1. Ni3SbAs [#62]: r²SCAN K_0 135 GPa
2. BePtBr6 [#2]: r²SCAN K_0 7 GPa
3. Cs2Cd3S4 [#72]: r²SCAN K_0 25 GPa
4. K2Sn2O3 [#59]: r²SCAN+rVV10 K_0 31 GPa
5. Cr4O5F2 [P-1]: r²SCAN+U+rVV10 K_0 181 GPa
6. ordered Ge0.2Si0.8C [#82]: r²SCAN K_0 220 GPa
7. Ti3WO6(PO4)2 [P1]: r²SCAN K_0 129 GPa
8. KHf2ZrC2O2 [R-3m]: r²SCAN K_0 159 GPa
9. YCoNi3B [#191]: r²SCAN K_0 158 GPa
10. rhombohedral perovskite BiAlO3: GGA-PBEsol K_0 139 GPa
11. manganese tetraboride [#58]: r²SCAN K_0 280 GPa [observed: MnB4 (monoclinic, Peierls-distorted, P21/c): bulk modulus 254 GPa (synchrotron powder X-ray diffraction in diamond anvil cell)]
12. Ca2Cu6P5 [#139]: r²SCAN K_0 106 GPa
13. Rh2IrS4 [#12]: r²SCAN+rVV10 K_0 175 GPa
14. Ba2AgO3 [#71]: r²SCAN+rVV10 K_0 90 GPa
15. ordered LaGa0.5Al1.5 [#187]: r²SCAN K_0 66 GPa
16. Mn3WN4 [Pmn21]: r²SCAN K_0 130 GPa
17. Ta2Co3Si [#166]: r²SCAN K_0 265 GPa
18. TiVCo2SnBi [#115]: r²SCAN K_0 148 GPa
19. ordered AcTe0.5Se0.5 [#166]: r²SCAN+rVV10 K_0 62 GPa
20. YIn(CN2)2 [Pbcn]: r²SCAN K_0 53 GPa
21. V3Ni9Cu3Ga [#11]: r²SCAN K_0 212 GPa
22. Ti2AuC [#194]: r²SCAN K_0 172 GPa
23. ordered Sr0.5Ca0.5O [#123]: r²SCAN K_0 103 GPa
24. Tl6W2TeO18 [#4]: r²SCAN+rVV10 K_0 138 GPa
25. Zr36Cd15In3N19 [#187]: r²SCAN K_0 134 GPa
26. Zn15Ni13Mn2O30(OH)2 [Cm]: r²SCAN+U K_0 183 GPa
27. Mg4SnAs4 [#215]: r²SCAN+rVV10 K_0 50 GPa
28. NaBeP [#194]: r²SCAN+rVV10 K_0 56 GPa
29. Zr3PbC2 MAX phase: r²SCAN K_0 148 GPa
30. Li7Cd5GaGe3O16 [#1]: r²SCAN K_0 83 GPa
31. Fe5GaB2 [#140]: r²SCAN K_0 183 GPa
32. CsTlLa2Th2Ti2O12 [#99]: r²SCAN K_0 78 GPa